Computed values

[HSE06@PBE] rhombohedral La2PbSnO6 (space group R-3, rhombohedral), under uniaxial strain of +2.4% in the [11-20] direction: theoretical minimum direct energy gap = 4.194 eV
[PBEsol] C15 MgZn2, (001) biaxial strain, ε = -3%: mean atomic volume = 15.4 Å^3/atom; vs experimental value: unstrained MgZn2 (P63/mmc): volume 16.23 Å³/atom (diffraction)
[r2SCAN] tetragonal TaAl (space group P4/mmm, tetragonal), fixed VAl cell: density of states N(E) averaged over approximately EF ± 0.2 eV = 0.309 states/eV per atom
[GFN1-xTB (tight binding)] rhombohedral ordered Ge0.5Si1.5C3 (space group R3m, rhombohedral): mean atomic volume = 10.7 Å^3/atom